DFT results

| Formula | Symmetry | lab value | Functional | Remark | Result |
|---|---|---|---|---|---|
| fct iron platinum | - | ordered moment = 2.8 μB (for Fe, by neutron diffraction, on a bulk sample) | r2SCAN+D3 | - | spin contribution to the Fe magnetic moment 3.27 μB; spin contribution to the Pt magnetic moment 0.40 μB |
| cobalt niobate (CoNb<sub>2</sub>O<sub>6</sub>) | #60 | - | revPBE+D3 | D3 may have made this false | heat of formation -2.11 eV per atom |